crystal; space group; case; theory; remark; result; experiment
Ge(CF)2Cl2 at 130 °C; -; -; B3LYP-D3(BJ); -; "saddle energy on oxide 0.30 eV; reaction energy on oxide 0.09 eV"; -
orthorhombic Pd2Pt2Te; Cmcm, #63; -; r2SCAN meta-GGA; -; formation energy -0.15 eV per atom; -
trigonal Al12CaO27Si4; P-3, #147; -; evGW0; -; computed band gap 9.46 eV; -
tetragonal InK2Li3S4; P4222, #93; -; DFT (PBEsol); -; formation energy -1.19 eV per atom; -
trigonal Cu2GePbS4(0001) surface; P3121, #152; against: CdTe; band alignment (HSE06, as a correction to r2SCAN+rVV10); -; "barrier for electrons from CdTe by HSE06 at the most stable face 1.07 eV; barrier for holes from CdTe by HSE06 at the most stable face -0.6 eV; limiting barrier from CdTe by HSE06 -0.60 eV"; -
tetragonal Sb2ThU; P4/mmm, #123; -; r2SCAN meta-GGA; -; volume 32.3 Å³ per atom; -
Al11Ga21In4N36 containing mercury as an impurity; -; -; HSE06 with charge correction, and PBE+U band edges corrected to HSE06; -; luminescence energy 2.14 eV; -
trigonal Co2CuGe; P-3m1, #164; -; r2SCAN meta-GGA; -; volume 11.7 Å³ per atom; -
isolated Si impurity in polar HfO2 at Δμ(O) = −3 eV; -; -; VASP (PBEsol, Makov-Payne); -; "relaxation energy of the first electron 1.60 eV; optical depth of the first electron 2.01 eV; correlation energy U -0.104 eV; binding energy 0.000 eV"; -
tetragonal BeCMg; P4/nmm, #129; -; r2SCAN meta-GGA; -; formation energy 0.04 eV per atom; -
BN: monolayer hexagonal BN with 3 C added and 1 N removed, structure 104ba0; -; -; our DFT code (PBEsol); -; energy from the start 0.16 eV; -
In2ZrBr6; I4/m; -; r2SCAN+rVV10; -; "density 4.70 g/cm³; energy above competing phases 5 meV/atom; cohesive energy 3.48 eV/atom"; -
cubic AsPdTe; P213, #198; -; r2SCAN meta-GGA; -; "density 7.94 g/cm³; energy above competing phases 33 meV/atom; cohesive energy 3.39 eV/atom; states at Fermi level 0.50 per eV per atom"; -
SrCuSb; P63/mmc; (10-13) surface; r2SCAN+rVV10; -; surface energy 0.97 J/m²; -
tetragonal SeVZr(001) surface; I4/mmm, #139; -; r2SCAN+rVV10; -; surface energy 1.24 J/m²; -
HoThAl4; P6/mmm; -; r2SCAN meta-GGA; 4f moments left out; magnetic moment 0.00 μB per atom; -
hexagonal AuBe55; P-6, #174; -; r2SCAN meta-GGA; -; volume 8.2 Å³ per atom; -
monoclinic Rb2S3Si; C2/m, #12; -; r2SCAN meta-GGA; -; electronic permittivity by r2SCAN 3.30; -
rhombohedral CuIn2Se4Tl; R3m, #160; -; r2SCAN meta-GGA; -; computed band gap 0.19 eV; -
monoclinic CdCl2; C2/m, #12; -; HSE06 hybrid DFT; -; computed band gap 4.53 eV; CdCl2 (R-3m): band gap 6.4 eV (single crystal, near-normal-incidence reflectance)
zinc-doped GaSb with a dopant concentration of 10^19.35 cm⁻³, annealed at 425 °C after growth at 425 °C, an anion share of 0.75 and a hydrogen partial pressure of 10^−1 bar; -; -; VASP (PBEsol with hybrid band edges); in holes, at the solubility limit; log10 of the doping limit per cm³ 20.13; -
Cu on the Rh(100) seed (0.5 ML/s deposition at 360 K); -; -; VASP (PBE); -; "terrace barrier 0.561 eV; descent barrier 0.402 eV; log10 of the islands per cm² 12.83; seed left bare at 1 ML 7.52 %; atoms swapped into the seed 0.0 %"; -
LaAc3; Pm-3m; (110) surface; DFT (PBE); -; surface energy 0.68 J/m²; -
H on diamond (111); -; -; DFT (PBEsol); -; grafting energy 0.000 eV per site; -
monoclinic CrMoO6; C2, #5; -; r2SCAN+rVV10; -; volume 14.8 Å³ per atom; -
Sr3Sn4Te7; R3; -; r2SCAN+rVV10; -; computed band gap 1.31 eV; -
hexagonal K2NaSb; P63/mmc, #194; H at an interstitial site; the study of a defect (r2SCAN, against HSE06's band edges); -; defect's formation energy in mid-gap, under the growth that favours it 1.09 eV; -
orthorhombic CsO4VZn; Pna21, #33; -; HSE06 hybrid DFT; -; computed band gap 5.35 eV; -
orthorhombic As4Ba3Li4(110) surface; Immm, #71; alternate slab termination; r2SCAN+rVV10; may be polar; surface energy 0.94 J/m²; -
tetragonal CsP2Ru2(001) surface; I4/mmm, #139; -; r2SCAN+rVV10; -; surface energy 0.50 J/m²; -
monoclinic F5TeTl; P21/m, #11; -; r2SCAN meta-GGA; -; electronic permittivity by r2SCAN 2.61; -
rhombohedral F6KP; R-3, #148; -; HSE06 hybrid DFT; -; computed band gap 10.09 eV; -